Simulation summary

According to HSE06+BSE, GaPSZn (R3m) has a refractive index n at 589 nm with electron-hole interaction of 3.059. At the SCAN+rVV10 level, HfS2Se2Zr (P1) shows a cell volume per atom of 24 Å3/atom. At the HSE06 level, Pb2SSeTe2Zn2 (Pm) shows a calculated smallest direct gap of 1.728 eV. According to PET-OMAD-S+D3(BJ) (machine-learned potential), KLi2As (Pmmn) has a ΔEf of -0.6 eV/atom. At the SOGGA level, PdPtSb2Sr2 (Pc) shows a calculated band-gap energy of 0.0 eV. Experiment gives unstrained Ca2InO6Sb (P21/c) a band gap of 4.5 eV (powder, diffuse reflectance). According to optPBE-vdW, Ca2InO6Sb (C2/m) ((100) biaxial strain, ε = +1.6%) has a calculated band-gap energy of 1.8 eV. At the r2SCAN+rVV10 level, Mo2S3Se3Ti (P3m1) (with the lattice vectors of Hf2TiS3Se3) (remark: without LO-TO splitting) shows a highest Γ-point phonon frequency of 324 cm⁻¹. According to LDA, CdMg2Se2Te4Zn3 (C2) has an orientationally averaged effective hole mass (harmonic average) of 0.231 mₑ. According to r2SCAN, RhSi2V2 (P4/mbm) has a DOS near EF (about ±0.2 eV) of 0.703 states/eV per atom. At the rVV10 level, BaBr8Pb2Sr (P-1) shows a bulk modulus of 17 GPa. According to r2SCAN, Cd2Mg5S7 (R3m) has an elastic tensor component C13 of 40.03 GPa, an elastic tensor component C33 of 100.1 GPa, an elastic tensor component C44 of 17.08 GPa, a Hill-averaged Poisson ratio of 0.351, a polycrystalline longitudinal sound velocity of 5.463 km/s and a S-wave velocity of the polycrystalline material of 2.616 km/s. At the PBEsol level, OPRhY (P4/nmm) shows an elastic tensor component C33 of 144.6 GPa, an elastic tensor component C44 of 39.66 GPa, a Hill-averaged Poisson ratio of 0.310, a polycrystalline longitudinal sound velocity of 5.370 km/s, a S-wave velocity of the polycrystalline material of 2.818 km/s and a Debye characteristic temperature from elastic data of 379.6 K. According to PBEsol, BaZn3 (P4/mmm) has a lowest Γ-point phonon frequency excluding acoustic modes (imaginary reported as negative) of 75.55 cm⁻¹. According to r2SCAN, Al2As3Ga2Sb (Cmm2) has a cell volume per atom of 24 Å3/atom. At the PET-OMat-S (machine-learned potential) level, Cd2HgMgTe4 (Pm) shows a cell volume per atom of 36 Å3/atom. At the HSE06 level, SSe3W2 (P-3m1) (remark: doubtful: it includes the strain energy of another functional's geometry) shows a ΔEf of -0.4 eV/atom.